DFT results

GGA-PBEsol predicts that Ag2ZnSiO4 [Pc] (+1% uniaxial strain along [001]) has an atomic volume of 12.8 Å³/atom. Experimentally, unstrained Ag2ZnSiO4 (Pc) has a volume of 12.98 Å³/atom (diffraction). SevenNet-0 (machine-learned potential) predicts that LiNi [Pm-3m] has an atomic volume of 10.7 Å³/atom. GGA-PBEsol predicts that Zn2TiGe [C2/m] has an atomic volume of 14.4 Å³/atom. WC predicts that Sn3PbTe4 [Pm-3m] has an atomic volume of 32.3 Å³/atom. PET-OMat-S (machine-learned potential) gives Nb8Ag [I4/mmm] (-1% biaxial strain in the (001) plane) an atomic volume of 18.1 Å³/atom. r2SCAN meta-GGA gives Na2KPOS3 [Cm] an atomic volume of 22.0 Å³/atom. GGA-PBEsol gives ordered LiInSe1.5Te0.5 [C2] an atomic volume of 27.3 Å³/atom. r²SCAN+D3(BJ)-ATM+SOC gives Rb4H4TeSSe2 [Cm] an atomic volume of 29.3 Å³/atom. MACE-MPA-0 (machine-learned potential) gives alpha-tellurium dioxide [P4_12_12] (+1.2% uniaxial strain along [100]) an atomic volume of 16.2 Å³/atom. In experiments on unstrained TeO2 (P41212), the volume is 14.66 Å³/atom (diffraction). r2SCAN meta-GGA predicts that A15 SnV3 (-0.5% biaxial strain in the (001) plane) has an atomic volume of 14.9 Å³/atom. In the lab, unstrained SnV3 (Pm-3n) shows a volume of 15.23 Å³/atom (diffraction). GGA-PBEsol gives stannite SnCoAg2S4 (remark: not the ground state) an atomic volume of 21.4 Å³/atom. PET-OMAD-S (machine-learned potential) predicts that rock-salt zirconium mononitride [Fm-3m] (+3% uniaxial strain along [111]) has an atomic volume of 11.9 Å³/atom. Measurements on unstrained ZrN (Fm-3m) find a volume of 11.99 Å³/atom (diffraction). DFT-LDA predicts that BaNiS3 [P63/mmc] has an atomic volume of 19.8 Å³/atom. GGA-PBEsol gives ordered In0.5Ga0.5As0.5Sb0.5 [P4mm] (+1.5% biaxial strain in the (001) plane) an atomic volume of 25.6 Å³/atom. DFT-LDA predicts that ordered K0.5Na0.5CuSe [P-3m1] has an atomic volume of 20.6 Å³/atom. GGA-PBEsol gives AlGaHgS3Se [P1] an atomic volume of 22.9 Å³/atom. r2SCAN meta-GGA predicts that Mn2B (dimanganese boride) [I4/mcm] has an atomic volume of 8.6 Å³/atom. As measured, it has a volume of 9.29 Å³/atom (diffraction). r2SCAN meta-GGA predicts that Sn2CdPb2S5 [R-3m] (-1.5% biaxial strain in the (0001) plane) has an atomic volume of 24.2 Å³/atom. GGA-PBEsol gives Ga2Cu2ZrY [P-6m2] an atomic volume of 17.4 Å³/atom. SevenNet-l3i5 (machine-learned potential) predicts that Ag5CaSi [P4/mmm] has an atomic volume of 20.2 Å³/atom. r2SCAN meta-GGA predicts that ZnRu3 [I4/mmm] has an atomic volume of 13.5 Å³/atom. PET-MAD-S 1.6 (machine-learned potential) gives hexagonal zirconium monoxide an atomic volume of 13.0 Å³/atom. When ZrO (Fm-3m) is measured, the volume is 12.33 Å³/atom (diffraction). GGA-PBEsol predicts that zinc-blende AlAs [F-43m] (+0.75% biaxial strain in the (110) plane) has an atomic volume of 23.2 Å³/atom. When unstrained AlAs (F-43m) is measured, the volume is 22.67 Å³/atom (diffraction). GGA-PBEsol predicts that GaTi3C [Cmcm] (-2.4% uniaxial strain along [001]) has an atomic volume of 13.6 Å³/atom. MACE-MPA-0 (machine-learned potential) predicts that Cu2PdTi [Pmmn] has an atomic volume of 13.8 Å³/atom. r2SCAN meta-GGA gives SnZrO4 [P-42_1m] (2 + 2 superlattice) an atomic volume of 12.5 Å³/atom. SevenNet-0 (machine-learned potential) predicts that AlCaAsO [P6_3mc] has an atomic volume of 19.2 Å³/atom. PET-OMAD-S (machine-learned potential) gives Al3Cu3SiSe8 [P-4] an atomic volume of 21.8 Å³/atom. r2SCAN meta-GGA predicts that ordered AlAs0.25Sb0.75 [P3m1] has an atomic volume of 27.8 Å³/atom. HSE06 hybrid DFT gives ordered Cd0.25Zn0.75Te0.5Se0.5 [Amm2] an atomic volume of 27.5 Å³/atom. DFT-LDA gives trigonal barium disilicide an atomic volume of 24.1 Å³/atom. As measured, BaSi2 (P-3m1) has a volume of 25.20 Å³/atom (diffraction). r2SCAN meta-GGA gives NiAs-type titanium arsenide [P6_3/mmc] (at 2 GPa) an atomic volume of 17.4 Å³/atom.